Computed values

Within DFT-PBEsol, In on the Sn site (site 2 of 2) in monoclinic HfSn3O8 [P2/m] (1 in 6) is found to have a lattice constant a of 4.813 Å, a lattice constant b of 3.218 Å, a lattice constant c of 9.639 Å, a mean distance from the doped site to its 6 nearest neighbours of 2.151 Å and a change in volume per atom of 1.495 %.

Within HSE06@PBE, the (11-20) α-GeTe surface [R3m] (8.3 Å film) is found to have a calculated smallest direct gap of 1.031 eV.

the (001) orthorhombic MnP surface [Pnma] (5.8 Å film) was studied in DFT-PBEsol (remark: doubtful), where its work function equals 5.07 eV.

tetragonal TiMoN [I4_1md] was studied in DFT (r2SCAN), where its density of states within about 0.2 eV of the Fermi level equals 0.690 states/eV per atom.

Within PET-OMAD-S (machine-learned potential), a neutral Ag vacancy in AuAg [R-3m] (32-atom cell, Au-rich) is found to have a formation energy of 0.72 eV.

monoclinic Cd2Zn8Te5SSe4 [Pm] was studied in DFT (LDA), where its mean distance from S to its 4 nearest neighbours equals 2.451 Å and its mean distance from Te to its 4 nearest neighbours equals 2.611 Å.

Within hybrid DFT (HSE06), monoclinic CdGeSn4S3Se3 [P2/m] (remark: doubtful: it includes the strain energy of another functional's geometry) is found to have an energy of mixing from Cd2Sn4S3Se3 and Ge2Sn4S3Se3 in the P2/m structure of 8.964 meV/atom.

Within DFT-PBE, the (001) rutile VO2 surface [P4_2/mnm] (5.7 Å film) is found to have a mean distance to the nearest neighbour of 1.782 Å, a distance between the film's outermost nuclei of 4.491 Å and a shortest distance between two atoms of 1.750 Å.

Within DFT-PBEsol, a neutral vacancy on the Zn sublattice (site 3 of 3) in monoclinic Cd2Zn3S5 [Cm] (30-atom cell, from the pure elements) is found to have a formation energy of 4.00 eV.

Within DFT-PBE, tetragonal FeCoPd [I4mm] is found to have a lattice constant a of 2.811 Å, a lattice constant c of 9.834 Å, a density of 9.453 g/cm³, a mean distance to the nearest neighbour of 2.488 Å and a shortest distance between two atoms of 2.397 Å.

Within DFT (r2SCAN), spinel MgIn2O4 [Fd-3m] is found to have a volume of 12.8 Å³ per atom.

Within PBE+D3, C on the N site (site 1 of 2) in beta-Si3N4 [P6_3/m] (1 in 24) is found to have a net spin moment of the cell of 1 μB and a largest spin moment on one atom of 0.740 μB.

Cd on the Mg site in orthorhombic MgCuZn [Imma] (25% Cd) was studied in DFT-PBE, where its density of states within about 0.4 eV of the Fermi level equals 0.230 states/eV per atom.

the (11-20) trigonal GaAlP2 surface [P3m1] (7.8 Å film) was studied in MS2, where its electron affinity equals 3.85 eV.

The (001) surface of B20 NiSi [P213] (6.7 Å film) was studied in vdW-DF-C09, where its density of states within about 0.2 eV of the Fermi level equals 0.376 states/eV per atom.

Experimentally, AlAs (zincblende, F-43m) has an electron affinity of 3.5 eV (298 K). The (110) surface of zinc-blende AlAs [F-43m] (10.1 Å film) was studied in HSEsol, where its electron affinity equals 4.45 eV.

the (010) monoclinic La2PtAuAl6 surface [Cm] (4.3 Å film) was studied in DFT-PBEsol, where its work function equals 4.04 eV.

Within DFT-PBEsol, the (110) surface of C [Fd-3m] (5.1 Å film, hydrogen-capped) (remark: doubtful: it includes the strain energy of another functional's geometry) is found to have a surface energy relative to the bulk and H2 molecules of -0.802 J/m².

orthorhombic SnSi3C2Ge2 [Pmm2] was studied in DFT-PBEsol, where its density of states within about 0.4 eV of the Fermi level equals 0.249 states/eV per atom.

Within DFT-PBE, the (10-10) surface of CoZn [P63/mmc] (9.0 Å film) is found to have a calculated band gap of 0.00 eV.

Measurements on ZrPdSn (F-43m) find a volume of 21.05 Å³/atom (diffraction). Within DFT-PBE, half-Heusler ZrPdSn is found to have a volume of 21.8 Å³ per atom.

Within DFT (r2SCAN), trigonal Bi2SbSe3 [P-3m1] is found to have a lattice constant a of 4.549 Å and a lattice constant c of 9.122 Å.

Neutral interstitial As in trigonal Al2AsBi [P3m1] (36-atom cell, from the pure elements) was studied in MACE-MPA-0 (machine-learned potential), where its formation energy equals 1.24 eV.

In the lab, TaSi2 (P6222) shows a formation enthalpy of -28 kcal/mol (approximate value). Within DFT-PBEsol, C40 TaSi2 [P6222] (remark: doubtful: it includes the strain energy of another functional's geometry) is found to have a formation energy of -0.58 eV per atom.